DFT results

According to r2SCAN meta-GGA, YFe3Al2 (Cmmm) has a heat of formation of -0.24 eV atom⁻¹. At the r2SCAN+rVV10 level, NaSnSbTe3 (C2/m) shows a heat of formation of -0.44 eV atom⁻¹. At the r2SCAN+rVV10 level, ZnGaAsS (R3m) shows a heat of formation of -0.67 eV atom⁻¹. According to r2SCAN+rVV10, YCu2Te3 (C2/m) has a heat of formation of -0.69 eV atom⁻¹. At the r2SCAN meta-GGA level, farringtonite-type MgCo2(PO4)2 shows a heat of formation of -2.23 eV atom⁻¹. According to HSE06 hybrid DFT, Cu5SiO4 (P2_1/c) has a heat of formation of -1.01 eV atom⁻¹. According to HSE06 hybrid DFT, MnIn7V8O32 (P-1) has a heat of formation of -2.13 eV atom⁻¹. According to r2SCAN meta-GGA, Mg3TeO6 (R3) has a heat of formation of -2.36 eV atom⁻¹. At the r2SCAN meta-GGA level, B2 ZrCo (Pm-3m) (no spin) shows a heat of formation of -0.12 eV atom⁻¹. When ZrCo (Pm-3m) is measured, the formation enthalpy is -71.6 kJ/mol (298 K, direct synthesis calorimetry). According to r2SCAN meta-GGA, Cr4ZnGaC2 (P-6m2) has a heat of formation of -0.04 eV atom⁻¹. At the r2SCAN meta-GGA level, L12 PtCu3 shows a heat of formation of -0.16 eV atom⁻¹. As measured, it has a formation enthalpy of -43.19 kJ/mol, or -0.1119 eV/atom (powder, direct synthesis calorimetry). At the HSE06 hybrid DFT level, langasite-type Ca3Ga3NbSi2O14 shows a heat of formation of -2.73 eV atom⁻¹. According to r2SCAN+D4, CdI2-type RhTe2 has a heat of formation of -0.44 eV atom⁻¹. At the r2SCAN meta-GGA level, Ti3N2 (C2/m) shows a heat of formation of -1.64 eV atom⁻¹. According to r2SCAN+rVV10, Sc5Sb2 (C2/c) has a heat of formation of -0.66 eV atom⁻¹. According to HSE06 hybrid DFT, TaVO5 (Pnma) has a heat of formation of -2.72 eV atom⁻¹.